With HSE06+D3, we obtain for C2 Cl1 N1 O1 in P-1 (at 1 GPa) a length of lattice vector a of 3.926 Å, a lattice parameter b of 6.636 Å, a unit-cell parameter c of 6.687 Å, a mass per unit volume of 1.779 g/cm3, a mean nearest-neighbour (NN) spacing of 1.279 Å and a shortest bond length from C to its first coordination sphere of 1.152 Å.
Calculations on Cl6 O1 S1 Ti1 in P-1 (-2% biaxial strain parallel to (001)) with r²SCAN+D3(BJ) yield a length of lattice vector a of 6.027 Å, a lattice parameter b of 7.491 Å, a unit-cell parameter c of 10.88 Å, a mass per unit volume of 2.396 g/cm3, a mean nearest-neighbour (NN) spacing of 2.033 Å and a shortest bond length from S to its first coordination sphere of 1.460 Å. In the lab, Cl6 O1 S1 Ti1 (P-1) shows a = 6.179, b = 7.675, c = 10.714 Å (140 K, X-ray diffraction, on the paper's own axes).
Calculations on Ge1 Se2 in Fdd2 (+2.4% biaxial strain parallel to (100)) with r²SCAN yield a length of lattice vector a of 12.25 Å, a lattice parameter b of 24.45 Å, a unit-cell parameter c of 7.558 Å, a mass per unit volume of 4.059 g/cm3, a mean nearest-neighbour (NN) spacing of 2.372 Å and a shortest bond length from Se to its first coordination sphere of 2.364 Å. In experiments on unstrained Ge1 Se2 (orthorhombic), the density is 4.345 g/cm³.
With HSE06, we obtain for Bi1 Ca2 O6 Os1 in R-3 (-1% biaxial strain parallel to (0001)) a length of lattice vector a of 5.797 Å, a unit-cell parameter c of 14.04 Å, a mass per unit volume of 7.013 g/cm3, a mean nearest-neighbour (NN) spacing of 2.070 Å, a shortest bond length from O to its first coordination sphere of 1.969 Å and a longest O–X distance (X = first-shell neighbor) of 1.969 Å.
Calculations on MnIr3Al2 in P-3m1 (at 5 GPa) with PBEsol yield a length of lattice vector a of 4.206 Å, a unit-cell parameter c of 5.155 Å, a mass per unit volume of 14.41 g/cm3, a mean nearest-neighbour (NN) spacing of 2.566 Å, a shortest bond length from Mn to its first coordination sphere of 2.578 Å and a longest Mn–X distance (X = first-shell neighbor) of 2.583 Å.
Calculations on C6H6F8O6 in C2/c (at 2 GPa) with rVV10 yield a length of lattice vector a of 19.51 Å, a lattice parameter b of 5.005 Å, a unit-cell parameter c of 10.28 Å, a mass per unit volume of 2.257 g/cm3, a mean nearest-neighbour (NN) spacing of 1.239 Å and a shortest bond length from C to its first coordination sphere of 1.252 Å. Experimentally, C6H6F8O6 (C2/c) has a = 21.793, b = 5.254, c = 10.807 Å (single crystal, 293 K, single-crystal diffraction, on the paper's own axes).
With r²SCAN+rVV10, we obtain for Fe2 Ga2 O5 in P-3m1 (FM) a length of lattice vector a of 3.116 Å, a unit-cell parameter c of 11.61 Å, a mass per unit volume of 5.636 g/cm3 and a mean nearest-neighbour (NN) spacing of 1.932 Å.
Calculations on Au1 Mg4 Pt1 Rh2 in R-3m with r²SCAN yield a length of lattice vector a of 4.421 Å, a unit-cell parameter c of 21.66 Å, a mass per unit volume of 9.447 g/cm3, a mean nearest-neighbour (NN) spacing of 2.680 Å, a shortest bond length from Rh to its first coordination sphere of 2.683 Å and a longest Rh–X distance (X = first-shell neighbor) of 2.732 Å.
Calculations on C1 Fe2 Ge2 Hf1 Y1 in Cm (at 5 GPa) with r²SCAN yield a length of lattice vector a of 10.28 Å, a lattice parameter b of 3.786 Å, a unit-cell parameter c of 6.532 Å, a mass per unit volume of 8.836 g/cm3, a mean nearest-neighbour (NN) spacing of 2.113 Å and a shortest bond length from Y to its first coordination sphere of 2.551 Å.
Calculations on Co3 Ir3 W2 in P-6m2 (+1.5% biaxial strain parallel to (11-20)) with PBEsol yield a length of lattice vector a of 5.400 Å, a unit-cell parameter c of 4.247 Å, a mass per unit volume of 17.58 g/cm3, a mean nearest-neighbour (NN) spacing of 2.613 Å, a shortest bond length from Ir to its first coordination sphere of 2.588 Å and a longest Ir–X distance (X = first-shell neighbor) of 2.771 Å.
With r²SCAN+D3(BJ), we obtain for C8H28F6N2O4V2 in P-1 (at 2 GPa) a length of lattice vector a of 6.747 Å, a lattice parameter b of 7.769 Å, a unit-cell parameter c of 8.513 Å, a mass per unit volume of 1.833 g/cm3, a mean nearest-neighbour (NN) spacing of 1.204 Å and a shortest bond length from H to its first coordination sphere of 0.986 Å. When C8H28F6N2O4V2 (P-1) is measured, a = 7.012, b = 8.119, c = 9.047 Å (single crystal, single-crystal X-ray diffraction, on the paper's own axes).
With r²SCAN, we obtain for Al1 Pt2 Si1 Zn4 in P-6m2 a length of lattice vector a of 4.186 Å, a unit-cell parameter c of 8.040 Å, a mass per unit volume of 9.619 g/cm3 and a mean nearest-neighbour (NN) spacing of 2.527 Å.